DFT results

[DFT-r2SCAN] ScRhCuSn [F-43m]: formation energy = -0.61 eV atom⁻¹
[r²SCAN+rVV10 shifted to the HSE06 gap] C3H6ClNO [P21/c]: long-wavelength refractive index = 1.61, high-frequency dielectric constant ε∞ = 2.58, RI at 589 nm = 1.62, Δn (long-wavelength limit) = 0.087, Δn at 589 nm = 0.093, Abbe number (νd) = 57
[DFT-r2SCAN] Ba2Sr(BO3)2 [R-3m]: average Bader charge of Ba = 1.60 e, average Bader charge of Sr = 1.63 e, average Bader charge of B = 2.39 e, average Bader charge of O = -1.60 e
[DFT-r2SCAN] intermetallic MnCo4In [F-43m, cubic]: absorption cross section per unit volume of a small sphere in water from 400 to 700 nm = 18 μm²/μm³, absorption cross section per unit volume of a small sphere in water from 700 to 1350 nm = 4.5 μm²/μm³
[r²SCAN+U+rVV10] rubidium lead manganese bromide RbPbMnBr5 [C2/c, monoclinic]: occupied Mn 3d band center relative to the valence band maximum = -3.28 eV, per-atom electron population of the occupied Br(4p) states = 5.6, occupied Br 4p band center relative to the valence band maximum = -1.78 eV
[DFT-r2SCAN] intermetallic NiRu4Ir [Amm2, orthorhombic]: absorption cross section per unit volume of a small sphere in water from 400 to 700 nm = 5.9 μm²/μm³, absorption cross section per unit volume of a small sphere in water from 700 to 1350 nm = 2.3 μm²/μm³
[r²SCAN+rVV10] lanthanum copper antimonide LaCuSb2 [P4/nmm, tetragonal]: magnitude of the Cu quadrupole coupling constant = 0.873 MHz, highest pure quadrupole resonance frequency of copper = 0.437 MHz
[DFT-r2SCAN] CaAgAl [P-62m]: avg. Bader vol. (Ca) = 14.5 Å3, avg. Bader vol. (Ag) = 31.4 Å3, avg. Bader vol. (Al) = 20.6 Å3
[DFT-r2SCAN] La4Zn3 [R-3m]: per-atom electron population of the occupied La(5d) states = 2.6, centre of gravity of the occupied La 5d states with respect to the Fermi energy = -1.27 eV, per-atom electron population of the occupied La(4f) states = 0.1, centre of gravity of the occupied La 4f states with respect to the Fermi energy = -0.77 eV, per-atom electron population of the occupied Zn(3d) states = 9.9, centre of gravity of the occupied Zn 3d states with respect to the Fermi energy = -7.08 eV
[DFT-HSE06] strontium manganese oxide SrMnO3 [C2/c, monoclinic]: computed direct band gap = 3.97 eV [experiment: SrMnO3 (4H hexagonal perovskite, P63/mmc): band gap 2.5 eV (film, UV-Vis transmission)]
[r²SCAN+rVV10] ordered Cs0.5Na2.5Sb [Immm, orthorhombic]: effective electron mass in the b direction = 0.16 m0, me* along c = 0.16 m0, electron effective mass along a = 0.18 m0
[r²SCAN+U shifted to the HSE06 gap] NdFeO3 perovskite: a-axis refractive index at 589 nm = 2.31, n (E ∥ b, λ = 589 nm) = 2.27, n (E ∥ c, λ = 589 nm) = 2.31